[PBEsol] Ga3AlAs4 [P3m1], +1.5% uniaxial strain along [0001]: unit cell dimension a = 4.001 Å, unit cell dimension c = 13.40 Å, mass density = 4.790 g/cm3, avg. NN distance rNN = 2.464 Å, shortest bond length from Al to its first coordination sphere = 2.460 Å, longest Al bond length in the first coordination shell = 2.493 Å
[PBEsol] InGaN2 [P-4m2]: c33 = 219.8 GPa, c44 = 104.9 GPa
[PET-OMAD-S (machine-learned potential)] Al₃AsSb₂ [#119]: lowest optical-branch frequency at the BZ center (negative for an imaginary mode) = 60.94 cm-1
[RPBE] InGaSc₂N₄ [#156], P3m1 ordering, 30% unlike pairs (remark: doubtful: it includes the strain energy of another functional's geometry): E_form = -0.72 eV per atom
[TASK] MgCdHfGeO₆ [#146]: me* = 0.40 m_0
[LDA] Ba₂PbSnO₆ [#123] (remark: doubtful): electronic DOS in a window of about ±0.2 eV centered on the Fermi energy = 0.060 states/eV per atom
[LDA] In2AsSb [Pmm2]: electronic DOS in a window of about ±0.2 eV centered on the Fermi energy = 0.395 states/eV per atom
[HSE06@PBE] HfSnO4 [P21/c], +3% uniaxial strain along [001], other dimensions held: computed band gap = 4.07 eV
[PET-OMAD-S+D3(BJ) (machine-learned potential)] ordered Sc₀.₅Al₀.₅N [#123], (100) biaxial strain, ε = -0.8%: energy difference ΔE with respect to the unstrained lattice = 2.297 meV atom⁻¹, mean in-plane stress σ∥ (positive = tensile) = -4.791 GPa
[PET-OMAD-S (machine-learned potential)] PdSe₂ [#205]: V/N = 19.4 Å3/atom [lab value: PdSe2 (Pbca): volume 21.20 Å³/atom (diffraction)]
[PBEsol] RuCoSi4 [R-3m], at 4 GPa: electronic DOS in a window of about ±0.4 eV centered on the Fermi energy = 0.385 states/eV per atom
[HSE06@PBE] BiGaO3 [C2/m], +0.8% uniaxial strain along [001]: computed band gap = 2.66 eV
[PBE+D3(BJ)] B₄NPAs₂ [#25], at p = 4.5 GPa: V/N = 13.0 Å3/atom
[PBE] ZrTaSiGe [#47]: mass density = 8.797 g/cm3, avg. NN distance rNN = 2.672 Å, unit cell dimension a = 3.781 Å, lattice parameter b = 4.887 Å, unit cell dimension c = 7.619 Å, mean bond length between the Zr site and its 4 nearest neighbours = 2.708 Å
[PBEsol] AlBN₂ [#26], uniaxially strained by +2% along [100]: static dielectric constant = 11.4
[PBE] Zr₆CoGa₂ [#189]: E_form = -0.42 eV per atom